PbHg2ZnTeS3 (Pmm2) | PBEsol | V/N 27.9 Å^3/atom
K3H2F (Immm), at 4.5 GPa | SG4 | V/N 17.7 Å^3/atom
K2LuGaO4 (P2/m) | optB88-vdW | V/N 14.1 Å^3/atom
NaLi2AcP2 (P-3m1) | PET-OMat-S+D3(BJ) (machine-learned potential) | V/N 18.7 Å^3/atom
CdAlSbSe (R3m), -3.6% (0001) biaxial strain | r2SCAN | V/N 27.6 Å^3/atom
white tin (elemental tin), uniaxial strain ε = -3.6% along [100] | GFN1-xTB (tight binding) (remark: doubtful) | V/N 22.9 Å^3/atom; vs lab value: unstrained Sn (I41/amd): volume 27.06 Å³/atom (298 K, diffraction)
Ag2HgBr2I2 (P1) | PET-OMat-S (machine-learned potential) | V/N 37.2 Å^3/atom
cubic antiperovskite Mg3NSb | r2SCAN | V/N 16.4 Å^3/atom
BeZn2CdSeTe3 (Pm) | r2SCAN | V/N 27.1 Å^3/atom
SnGeSi4 (Imm2), pressurized to 0.5 GPa | PBEsol | V/N 22.4 Å^3/atom
Zr4CN3 (R-3m) | r2SCAN | V/N 12.3 Å^3/atom
YSbV2O8 (I-4m2) | r2SCAN+D3(BJ)-ATM | V/N 13.3 Å^3/atom
Ga6P2As3Sb (P-4m2), +3% (001) biaxial strain | GFN1-xTB (tight binding) | V/N 24.9 Å^3/atom
TiMoRu3Ir3 (P4mm) | PET-OMat-S (machine-learned potential) | V/N 14.5 Å^3/atom
Li2CdSnTe3Se (Cm) | PBEsol | V/N 30.1 Å^3/atom
La2Rh3Ni (R-3m) | MACE-MPA-0 (machine-learned potential) | V/N 18.5 Å^3/atom
Sb2Te2Se (Immm) | HISS | V/N 31.1 Å^3/atom; vs lab value: Sb2Te2Se (R-3m): volume 30.32 Å³/atom (302 K, diffraction)
Cs2PbMnBr6 (P-3m1) | PET-OMat-S (machine-learned potential) | V/N 39.9 Å^3/atom
rock-salt MgSe (Fm-3m) | r2SCAN+D4 | V/N 20.1 Å^3/atom
SrHg3Ga (I4mm), uniaxial strain ε = -1.5% along [100] | r2SCAN | V/N 25.3 Å^3/atom
2H-aluminium phosphide, -1% (0001) biaxial strain | r2SCAN | V/N 20.2 Å^3/atom
Al3InN4 (P-43m) | PET-MAD-S 1.6 (machine-learned potential) | V/N 11.6 Å^3/atom
ZrAuIn (F-43m), -0.75% (111) biaxial strain | PET-OMat-S (machine-learned potential) | V/N 22.7 Å^3/atom
MgZnSSe (P6_3mc), pressurized to 2 GPa | PBEsol | V/N 21.8 Å^3/atom